HgGeSe [P21/m], (010) surface, 9.9 Å film by DFT-LDA (remark: doubtful: it includes the strain energy of another functional's geometry) => surface energy per unit area 0.46 J/m2
cubic FeBaO$_3$, substitutional boron on the oxygen site (B$_{O}$), substituted fraction x = 1/24 by HSE06 hybrid DFT => net μ$_{spin}$ per cell 35 μB, maximum local spin moment 4.037 μB
GaPt$_2$SrGe(100) surface [P4/nmm], slab thickness = 8.6 Å by r2SCAN meta-GGA => work function 3.62 eV
Pd$_3$Mo(100) surface [I4/mmm], slab thickness = 7.7 Å by r2SCAN meta-GGA => ⟨d$_{NN}$⟩ 2.621 Å, slab thickness between the outermost nuclei 5.843 Å, shortest nearest-neighbor distance 2.582 Å
Gd2S3-type Y2O3 [Pnma] by r²SCAN+rVV10 => mean atomic volume 12.7 A^3/atom [measured: Y2O3 (Ia-3): volume = 14.87 Å³/atom (diffraction)]
Ti5Rh4Pt [P4/mmm], (101) surface, 11.4 Å film by r²SCAN+SOC => work function 3.96 eV
FeMgRb$_2$H$_6$ [P$\bar{3}$m1] by DFT-LDA => isotropic shear modulus μ (Hill approximation) 14.64 GPa, E$_{VRH}$ 36.69 GPa, elastic stiffness coefficient c$_{11}$ 42.72 GPa, elastic stiffness coefficient c$_{12}$ 16.48 GPa, elastic stiffness coefficient c$_{13}$ -1.76 GPa, elastic stiffness coefficient c$_{33}$ 123.8 GPa
PtSnS$_4$ [C2/m] by rev-vdW-DF2 => computed band gap 1.05 eV
NiPd$_4$, thin (001)-oriented layer, ~9 Å slab cut parallel to the {100} planes of the cubic parent structure by PBEsol+SOC => magnetic moment per atom 0.37 μB per atom
TiNbGe [I4/mmm], Sn substituting for Nb, 1 in 10 by HSEsol => N(E) within ~0.4 eV of E$_F$ 0.406 states/eV per atom
Ga$_3$Zr$_2$Mg$_3$ [Pmmm], neutral zirconium vacancy (V$_{Zr}$), 32-atom supercell, referenced to the pure elements by vdW-DF-C09 (remark: doubtful: it includes the strain energy of another functional's geometry) => E$_{form}$ 2.13 eV
Al$_3$NiRh$_2$ [P4/mmm], neutral aluminum vacancy (V$_{Al}$) (14-fold site), 24-atom simulation cell by MS0 => N(E) within ~0.4 eV of E$_F$ 0.287 states/eV per atom